DFT results

- Cd2Mn2SeTe3 (space group P3m1): SevenNet-l3i5 (machine-learned potential) shear modulus (Hill average) 10.38 GPa, Young's modulus (Hill average) 29.06 GPa, elastic constant C11 65.27 GPa, elastic constant C12 40.67 GPa, elastic constant C13 37.84 GPa, elastic constant C33 73.03 GPa
- ordered In0.5Ga0.5Sb (space group #156): DFT-PBEsol shear modulus (Hill average) 23.30 GPa, Young's modulus (Hill average) 59.77 GPa, elastic constant C11 78.04 GPa, elastic constant C12 32.43 GPa, elastic constant C13 23.94 GPa, elastic constant C33 96.42 GPa
- lutetium gallium aluminum oxide LuGa2AlO6 (space group #146): MACE-MPA-0 (machine-learned potential) shear modulus (Hill average) 77.61 GPa, Young's modulus (Hill average) 204.1 GPa, elastic constant C11 319.0 GPa, elastic constant C12 157.3 GPa, elastic constant C13 110.2 GPa, elastic constant C33 276.8 GPa
- copper thallium tin phosphide CuTlSn2P4 (space group #82): PET-MAD-S 1.6 (machine-learned potential) shear modulus (Hill average) 32.97 GPa, Young's modulus (Hill average) 85.17 GPa, elastic constant C11 94.47 GPa, elastic constant C12 54.51 GPa, elastic constant C13 55.19 GPa, elastic constant C33 94.77 GPa
- HfSiC2 (space group #186): PET-OMat-S (machine-learned potential) shear modulus (Hill average) 45.80 GPa, Young's modulus (Hill average) 125.2 GPa, elastic constant C11 255.2 GPa, elastic constant C12 89.41 GPa, elastic constant C13 119.9 GPa, elastic constant C33 244.1 GPa
- lithium hafnium nitride Li2HfN2 (space group #164): MACE-MPA-0 (machine-learned potential) shear modulus (Hill average) 127.0 GPa, Young's modulus (Hill average) 297.3 GPa, elastic constant C11 364.6 GPa, elastic constant C12 60.34 GPa, elastic constant C13 65.54 GPa, elastic constant C33 257.1 GPa
- MoSSe (space group #164): GFN1-xTB (tight binding) (remark: doubtful: it relaxed to a cell whose proportions differ from the given one's by over 8%) shear modulus (Hill average) 22.70 GPa, Young's modulus (Hill average) 58.76 GPa, elastic constant C11 135.8 GPa, elastic constant C12 35.71 GPa, elastic constant C13 10.56 GPa
- niobium arsenide NbAs (space group #109): PET-OMAD-S (machine-learned potential) shear modulus (Hill average) 74.95 GPa, Young's modulus (Hill average) 193.7 GPa, elastic constant C11 241.5 GPa, elastic constant C12 147.6 GPa, elastic constant C13 111.0 GPa, elastic constant C33 195.4 GPa
- zinc blende HgS: DFT-r2SCAN shear modulus (Hill average) 13.95 GPa, Young's modulus (Hill average) 38.74 GPa, elastic constant C11 67.18 GPa, elastic constant C12 53.07 GPa, elastic constant C44 21.97 GPa, Poisson's ratio (Hill average) 0.388 [experiment: C11 = 81.3 GPa (β, 300 K), C12 = 62.2 GPa (β, 300 K), C44 = 26.4 GPa (cubic)]
- In4PAs2Sb (space group #38): PET-OMat-S+D3(BJ) (machine-learned potential) shear modulus (Hill average) 23.94 GPa, Young's modulus (Hill average) 62.16 GPa, highest zone-centre vibration of the computed cell 293.3 cm⁻¹, energy relative to the Pmm2 order 10.89 meV/atom
- zinc cadmium mercury selenide Zn2Cd2HgSe5 (space group #156): PET-MAD-S 1.6 (machine-learned potential) shear modulus (Hill average) 18.42 GPa, Young's modulus (Hill average) 49.38 GPa, elastic constant C11 74.19 GPa, elastic constant C12 38.78 GPa, elastic constant C13 35.48 GPa, elastic constant C33 98.11 GPa
- Sr4BiSb (space group Cmcm): MACE-MPA-0 (machine-learned potential) shear modulus (Hill average) 17.79 GPa, Young's modulus (Hill average) 43.78 GPa, highest zone-centre vibration of the computed cell 121.7 cm⁻¹, energy relative to the I4mm order 3.922 meV/atom
- calcium cadmium phosphide CaCd2P2 (space group #164): DFT-PBE shear modulus (Hill average) 34.72 GPa, Young's modulus (Hill average) 86.59 GPa, elastic constant C11 115.0 GPa, elastic constant C12 38.57 GPa, elastic constant C13 30.51 GPa
- zinc blende MgO, in the ZnO lattice: DFT-PBEsol shear modulus (Hill average) 45.70 GPa, Young's modulus (Hill average) 122.3 GPa, elastic constant C11 151.6 GPa, elastic constant C12 113.8 GPa, elastic constant C44 81.29 GPa [experiment: unstrained MgO (Fm-3m): Young's modulus = 315 GPa (ceramic, 298 K, typical value); unstrained MgO (periclase, Fm-3m): shear modulus = 129.4 GPa (298 K, Voigt-Reuss-Hill average)]
- titanium aluminum silicide Ti3AlSi (space group #221): MACE-MPA-0 (machine-learned potential) shear modulus (Hill average) 46.50 GPa, Young's modulus (Hill average) 120.5 GPa, elastic constant C11 261.7 GPa, elastic constant C12 16.18 GPa, elastic constant C44 20.94 GPa
- fcc Pd: EAM (force field) shear modulus (Hill average) 49.39 GPa, Young's modulus (Hill average) 136.6 GPa, elastic constant C11 232.8 GPa, elastic constant C12 175.7 GPa, elastic constant C44 71.30 GPa, Poisson's ratio (Hill average) 0.383 [experiment: shear modulus = 43.6 GPa (fcc, 298 K, annealed), Young's modulus = 123 GPa (polycrystal, conventional grain size), C11 = 227.1 GPa (single crystal, 300 K), C12 = 176.04 GPa (single crystal, 300 K), C44 = 71.2 GPa (single crystal), Poisson's ratio = 0.39 (fcc)]